DFT results

LAK run on TlAgSe2 (P-31m) finished: volume = 32 Å³ per atom; vs measured: volume = 28.01 Å³/atom (diffraction)
r2SCAN meta-GGA run on La4GaN2 (Cmcm) finished: volume = 24 Å³ per atom
r2SCAN+rVV10 run on C31H24N9O (P1) finished: volume = 10 Å³ per atom
r2SCAN+U+rVV10 run on Tl2Hg2NiCl8 (C2/m) finished: volume = 26 Å³ per atom
r2SCAN meta-GGA run on Li2IrO3 (lithium iridate) (P-1) finished: volume = 9 Å³ per atom
r2SCAN meta-GGA run on Ba2Ca3Mg2 (Cmmm) finished: volume = 43 Å³ per atom
r2SCAN meta-GGA run on CrCo (Pm-3m) finished: volume = 11 Å³ per atom
r2SCAN+rVV10 run on LiTl3Np2S6 (C2/m) finished: volume = 25 Å³ per atom
r2SCAN meta-GGA run on PuNF (R-3m) finished: volume = 14 Å³ per atom
r2SCAN+rVV10 run on BaAg2AsS4 (I222) finished: volume = 24 Å³ per atom
r2SCAN meta-GGA run on BiGeTeO6 (P-31c) finished: volume = 13 Å³ per atom
HSEsol run on monoclinic bismuth manganese trioxide (C2/c) finished: volume = 12 Å³ per atom
r2SCAN meta-GGA run on CrAs2F (P-1) finished: volume = 18 Å³ per atom
r2SCAN meta-GGA run on Sr3Ru(CN)3 (P6_3/m) finished: volume = 19 Å³ per atom
r2SCAN meta-GGA run on K2AmO3 (C2/m) finished: volume = 17 Å³ per atom
r2SCAN+rVV10 run on Rb3Ag2CuCl8 (C2/m) finished: volume = 28 Å³ per atom